Simulation summary

When trigonal GaAgP2S6 (P312, no. 149) is calculated with r2SCAN+rVV10, the average volume per atom is 20.4 Å³/atom.
We ran HSE06+D3 on orthorhombic Mo2NaO4F5 (Ama2, no. 40) and found that its average volume per atom is 14.2 Å³/atom.
We ran HSE06 on monoclinic Al4La4BaLi10SiO20 (Cm, no. 8) and found that its average volume per atom is 11.4 Å³/atom.
When rhombohedral PbSc3B5 (R-3m, no. 166) is calculated with r2SCAN, the average volume per atom is 12.9 Å³/atom.
We ran r2SCAN+rVV10 on Y4ScN5 (C2/m) and found that its average volume per atom is 13.9 Å³/atom.
We ran r2SCAN+U on SrLaMnTaO6 (P21) and found that its average volume per atom is 13.3 Å³/atom.
We ran r2SCAN on monoclinic IrBa4O7 (Pc, no. 7) and found that its average volume per atom is 17.1 Å³/atom.
We ran r2SCAN on monoclinic ordered NiGe0.25Si0.75 (Pm, no. 6) and found that its average volume per atom is 12.3 Å³/atom.
When BiAlSiO5 (P21/c) is calculated with r2SCAN, the average volume per atom is 11.7 Å³/atom.
We ran r2SCAN on orthorhombic Ni2Co10Ta3Ge (Fmmm, no. 69) and found that its average volume per atom is 11.7 Å³/atom.
When rhombohedral DyRbS2 (R-3m, no. 166) is calculated with r2SCAN+rVV10, the average volume per atom is 26.8 Å³/atom. As measured, DyRbS2 (R-3m) has a volume of 27.22 Å³/atom (293 K, diffraction).
When Y4InTe3 (Pm-3m) is calculated with r2SCAN, the average volume per atom is 29.6 Å³/atom.
We ran r2SCAN+rVV10 on cubic Tl2S (Fd-3m, no. 227) and found that its average volume per atom is 30.1 Å³/atom. Experiment gives Tl2S (R3) a volume of 28.91 Å³/atom (diffraction).
We ran r2SCAN on cubic SnMn6O8 (Fm-3m, no. 225) and found that its average volume per atom is 11.7 Å³/atom.
We ran r2SCAN on hexagonal AuPtBa2C8 (P-6m2, no. 187) and found that its average volume per atom is 16.5 Å³/atom.
We ran r2SCAN+rVV10 on Al8Sb3As5 (P-42m) and found that its average volume per atom is 25.0 Å³/atom.